DFT results

When ClMoNa3O4 [P4/nmm, #129] is calculated with DFT (PBEsol), the average volume per atom is 16.6 Å³ per atom. Measurements on ClMoNa3O4 (P4/nmm) find a volume of 16.66 Å³/atom (296 K, diffraction). When herzenbergite (SSn) is calculated with DFT (r2SCAN), the average volume per atom is 25.5 Å³ per atom. As measured, SSn (Pnma) has a volume of 24.19 Å³/atom (diffraction). When BaO8SeV2 [Pnma, #62] is calculated with revTPSS, the average volume per atom is 14.3 Å³ per atom. When it is measured, the volume is 14.02 Å³/atom (296 K, diffraction). When NiO4W [P2/c, #13] is calculated with vdW-DF2, the average volume per atom is 11.5 Å³ per atom. As measured, it has a volume of 10.65 Å³/atom (diffraction). When BiTe2Tl [R-3m, #166] is calculated with revPBE, the average volume per atom is 37.8 Å³ per atom. We ran DFT (r2SCAN) on filled skutterudite CeFe4P12 [Im-3] and found that its average volume per atom is 13.8 Å³ per atom. We ran r2SCAN+rVV10 on pyrite-type MnS2 and found that its average volume per atom is 18.2 Å³ per atom. In the lab, MnS2 (Pa-3) shows a volume of 18.76 Å³/atom (diffraction). We ran LAK on α-P2Zn3 and found that its average volume per atom is 19.0 Å³ per atom. In experiments on P2Zn3 (P42/nmc), the volume is 18.59 Å³/atom (diffraction). We ran vdW-DF2 on AlCV2 MAX phase and found that its average volume per atom is 12.5 Å³ per atom. We ran HSEsol on defect chalcopyrite In2Te4Zn and found that its average volume per atom is 32.8 Å³ per atom. We ran rVV10 on AlLiO2 [P41212, #92] and found that its average volume per atom is 10.7 Å³ per atom. In the lab, it shows a volume of 10.52 Å³/atom (diffraction). When BaOSZn [Cmcm, #63] is calculated with r2SCAN0, the average volume per atom is 19.4 Å³ per atom. Measurements on it find a volume of 19.47 Å³/atom (240 K, diffraction). When DyO4V [I41/amd, #141] is calculated with r2SCAN0, the average volume per atom is 13.0 Å³ per atom. In the lab, it shows a volume of 13.34 Å³/atom (diffraction). When CdCl2 [R-3m, #166] is calculated with r2SCANh, the average volume per atom is 26.3 Å³ per atom. When it is measured, the volume is 24.94 Å³/atom (diffraction). We ran HSEsol on CrC6O6 [Pnma] and found that its average volume per atom is 17.7 Å³ per atom. In the lab, it shows a volume of 15.90 Å³/atom (diffraction). When wurtzite OZn [P63mc, #186] is calculated with HSEsol, the average volume per atom is 11.6 Å³ per atom. As measured, it has a volume of 11.90 Å³/atom (293 K, diffraction).